DFT results

| formula | symmetry | case | measured | theory | remark | result |
|---|---|---|---|---|---|---|
| Ti3ZrSi4 | #6 | - | - | revTPSS | - | density of electronic states g(E) within roughly 0.4 eV on either side of the Fermi level 0.395 states/eV per atom |
| Zr3HfC2Si2 | #6 | - | - | PBE | doubtful: it includes the strain energy of another functional's geometry | E_f -0.45 eV atom⁻¹ |
| AuPt(11-20) | #187 | film thickness 9.7 Å | - | PBEsol | - | electron work function 5.25 eV |
| ZrO2 | #137 | - | band gap = 5.8 eV (tetragonal) | GW (G0W0@PBEsol) | - | calculated energy gap 5.66 eV |
| Si2CGe | #160 | - | - | PBE | - | cell parameter a 3.434 Å; lattice constant c 17.96 Å |
| Bi2PCl2I | #31 | - | - | HSE06 | - | calculated energy gap 1.54 eV |
| Sr2SeS(110) | #123 | film thickness 9.3 Å | - | r2SCAN | - | ⟨dNN⟩ 3.031 Å; vertical distance between the film's topmost and bottommost nuclei 6.330 Å; minimum interatomic distance 2.958 Å |
| CGeSi4 | Imm2 | (010) surface, 7.2 Å film | - | rev-vdW-DF2 | - | electron work function 4.95 eV |
| BaSr2Ti3O9 | P-3m1 | V substituting for Ti (site 1 of 2), 1 in 9 | - | PBE | - | calculated max. energy gap near EF 1.461 eV; calculated gap between the highest occupied and lowest unoccupied levels 0.000 eV |
| MgZnO2 | I41/amd | (001) surface, 8.5 Å film | MgZnO2 (alloy, P63mc): band gap = 4.5 eV (film) | PBE0@PBE | - | calculated minimum direct band gap 5.107 eV |
| Ga3As2Sb(100) | #5 | film thickness 6.2 Å | - | HSE06@PBE | - | VBM depth below vacuum 5.22 eV |
| PdMgO2(10-10) | #166 | film thickness 4.4 Å | - | LDA | - | electron work function 5.09 eV |
| InAl2Y3N6 | #157 | O-for-N substitution (next to 1 In and 3 Y), 16.7% O substitution | - | PBEsol | - | cell parameter a 6.201 Å; lattice constant c 5.324 Å; ⟨d⟩ from the doped site to its 4 NNs 2.193 Å; relative change in volume per atom -0.091 % |
| K2Se | #139 | neutral Se monovacancy, +1.5% biaxial strain in the (001) plane, 24-atom supercell | - | PBEsol | - | average outward breathing displacement of the defect's nearest neighbours 0.108 Å; maximum host-atom displacement 0.108 Å |
| GaIn2P3 | #44 | - | - | LDA | - | calculated energy gap 0.75 eV |
| rhombohedral NbKO3 | - | - | - | PBE | - | cell parameter a 5.734 Å; lattice constant c 7.059 Å |
| 3R-MoSe2 | - | - | MoSe2 (phase not stated): hole mass = 0.75 m_e (monolayer, spin-resolved, heavier of two spin-split valence bands) | LDA | - | orientationally averaged effective hole mass (harmonic average) 0.944 m_0 |
| Cd2SeTe | P3m1 | (11-20) surface, 8.9 Å film | - | HSE06@PBE | - | E_vac − E_CBM 3.87 eV |
| ZnPd2La(10-10) | #194 | film thickness 11.4 Å | - | r2SCAN | doubtful: it includes the strain energy of another functional's geometry | surface energy 1.49 J m⁻² |
| Ir3Co | #221 | - | - | PBE | doubtful: it includes the strain energy of another functional's geometry | enthalpy of mixing ΔH_mix with respect to pure Fm-3m iridium and Fm-3m cobalt 60.89 meV/atom |
| InF3 | R-3c | Sn substituting for In, 1 in 8 | - | PBEsol | doubtful | total spin magnetic moment of the cell 0.393 Bohr magnetons; largest local magnetic moment (spin contribution) 0.110 Bohr magnetons |
| NiFeSb2S2 | #6 | - | - | PBE | doubtful | density of electronic states g(E) within roughly 0.4 eV on either side of the Fermi level 0.561 states/eV per atom |
| alpha-BiLi(110) | - | film thickness 18.8 Å | - | PBEsol | - | ⟨dNN⟩ 3.093 Å; vertical distance between the film's topmost and bottommost nuclei 16.28 Å; minimum interatomic distance 3.042 Å |
| Al3Ti4Si4Ge | #5 | - | - | PET-OMat-S (machine-learned potential) | - | E_f -0.42 eV atom⁻¹ |
| beta-Ga2O3(001) | #12 | film thickness 22.6 Å | Ga2O3 (C2/m): electron affinity = 4 eV (approximate) | HSE06@PBE | - | E_vac − E_CBM 5.21 eV |
| LiHg3 | - | (0001) film, about 7 Å thick | - | LDA | - | electron work function 4.37 eV |
| PtIrO4 | #113 | - | - | PBEsol | - | calculated energy gap 0.00 eV |
| PdFe(11-20) | #166 | film thickness 5.4 Å | - | PBE | - | surface energy 1.64 J m⁻² |
| ZrHf5N6 | #187 | neutral Hf monovacancy (site 3 of 3), 48-atom host supercell | - | rev-vdW-DF2 | - | density of electronic states g(E) within roughly 0.4 eV on either side of the Fermi level 0.245 states/eV per atom |
| WSnTe4 | #187 | - | - | optB88-vdW | - | density of electronic states g(E) within roughly 0.4 eV on either side of the Fermi level 0.406 states/eV per atom |
| tetragonal Pt2Si | - | - | a = 3.933, c = 5.91 Å (tetragonal), density = 16.268 g/cm³ (X-ray) | PBE | - | cell parameter a 3.970 Å; lattice constant c 6.015 Å; ρ_calc 14.65 g/cc; ⟨dNN⟩ 2.490 Å; minimum interatomic distance 2.490 Å |
| HfTiSi2 | Pmn21 | (100) surface, 7.4 Å film | - | PBE | - | electron work function 3.76 eV |